ScCuRbN$_{2}$ [P-4m2] / PET-OMat-S (machine-learned potential) (remark: without LO-TO splitting) / maximum zone-center phonon frequency (no LO-TO splitting): 553 cm^-1
Ti$_{2}$ZrHfO$_{8}$ [P2] / PBEsol / calculated smallest direct gap: 2.744 eV
TiHfPb$_{2}$O$_{6}$ [P4mm] / PBEsol (remark: doubtful) / electron band mass: 0.97 m_e
ZnPtSi [F-43m], in the unit cell of PtCdSi / r2SCAN / electronic density of states near the Fermi level (within about 0.2 eV): 0.425 states/eV per atom / ⟨v$_{F}$⟩: 9.544 10⁵ m/s
Ni2GeSi [P21/m], -2% biaxial strain in the (001) plane / PBEsol / electronic density of states near the Fermi level (within about 0.4 eV): 0.306 states/eV per atom / energy relative to the unstrained structure: 9.785 meV per atom / average in-plane normal stress (+ tensile, − compressive): -5.892 GPa
cubic strontium zirconate / PBE / volume per atom: 14.5 Å³ per atom; vs experiment: SrZrO3 (Pnma): volume 13.79 Å³/atom (diffraction)
VMoS$_{4}$ [P-3m1] / LDA / net spin moment: 0.07 μ_B/atom
titanium tetrachloride (TiCl$_{4}$) [P2/c] / GLLB-SC / calculated energy band gap: 3.98 eV
MoCeSi [P4/nmm] / PBE / electronic density of states near the Fermi level (within about 0.2 eV): 2.217 states/eV per atom
TiHfSi$_{2}$ [Pmn2$_{1}$], +2% uniaxial strain parallel to [100] / SevenNet-0 (machine-learned potential) / energy relative to the unstrained structure: 2.321 meV per atom / uniaxial stress (+ tensile, − compressive): 2.323 GPa
CsTl2FeF5 [P4/mbm] / PBE+U / E$_{f}$: -2.36 eV/atom
MgS$_{3}$ [P-42$_{1}$m] / PBEsol / calculated smallest direct gap: 1.773 eV
AlGa3O6 [R3] / PBE / hole effective mass (harmonic mean over directions): 1.506 m_e
InBP2 [R3m] / PBEsol+D3(BJ) / E$_{f}$: 0.15 eV/atom
TaOTe [Pmn21] / PBEsol / electronic density of states near the Fermi level (within about 0.2 eV): 0.603 states/eV per atom
VFeP [F-43m] / AM05 / bulk modulus B: 237 GPa